| crystal | space group | case | functional | remark | result | observed |
|---|---|---|---|---|---|---|
| ordered Ga₀.₆Al₀.₄P | Cm, No. 8 | -2% uniaxial strain along [100] | SevenNet-0 (machine-learned potential) | - | strain energy per atom 2.354 meV per atom; stress along the uniaxial loading direction (positive for tension) -1.823 GPa | - |
| ordered AlTe₀.₅Se₀.₅ | P4/mmm, No. 123 | on the lattice of In2TeSe | GGA-PBEsol | doubtful | average DOS within approximately ±0.2 eV of the Fermi level 0.527 states/eV per atom; average band velocity magnitude at E_F 6.935 10⁵ m/s | - |
| Fe₆PdNi | P4/mmm, No. 123 | - | r²SCAN | - | theoretical bandgap 0.00 eV | - |
| FePI | Pmn2₁, No. 31 | - | revPBE | doubtful: the gap is so narrow that the bands may be inverted | electron band mass 1.64 mₑ | - |
| rocksalt SnS | - | - | r²SCAN | - | bulk modulus B 59 GPa | SnS (Pnma): bulk modulus = 38.68 GPa (polycrystal, 97% dense, ultrasonic speeds) |
| L12 Au₃Ag | Pm3̄m, No. 221 | - | PET-OMAD-S (machine-learned potential) | - | bulk modulus B 145 GPa | - |
| LiCrO₂ | C2/m, No. 12 | - | HSE | - | theoretical bandgap 4.68 eV | - |
| Cs3KRb2Cl3Br3 | Cmm2 | +1.2% biaxial strain in the (010) plane | r²SCAN | doubtful | directionally averaged hole effective mass (harmonic mean) 1.718 mₑ | - |
| tetragonal perovskite SrRuO₃ | I4/mcm, No. 140 | -2% biaxial strain in the (001) plane | GGA-PBEsol | - | total magnetic moment per atom 0.31 μB per atom | SrRuO3 (Pnma): net moment = 0.324 μB/atom (roughly, extrapolated to 0 K, by SQUID magnetometry, on a single crystal) |
| LiAg₂BN₂ | I4/mmm, No. 139 | - | LDA | - | average DOS within approximately ±0.2 eV of the Fermi level 0.202 states/eV per atom | - |
| Mg2SnGeN4 | Pc | - | PET-OMat-S (machine-learned potential) | without LO-TO splitting | ω_max(Γ) 691 cm-1 | - |
| Zn₂HfSnO₆ | R3, No. 146 | - | LDA | - | theoretical minimum direct band gap 2.690 eV | - |
| Ba2HfZrO6 | Fm-3m | -1% biaxial strain in the (001) plane | GGA-PBEsol | - | strain energy per atom 3.759 meV per atom; avg. in-plane stress (+ = tension) -3.982 GPa | - |
| CaMgPI | R3m, No. 160 | - | GGA-PBE | - | a-axis lattice constant 4.170 Å; c-axis length 21.77 Å; density ρ 3.378 g/cm3; average nearest-neighbour interatomic distance 2.826 Å | - |
| FeIr | R3̄m, No. 166 | +3% biaxial strain in the (0001) plane | PET-OMat-S (machine-learned potential) | - | mean atomic volume 13.7 Å³/atom | - |
| Mn₃Ag₂Cu | P3m1, No. 156 | - | PET-OMat-S (machine-learned potential) | without LO-TO splitting | ω_max(Γ) 242 cm-1 | - |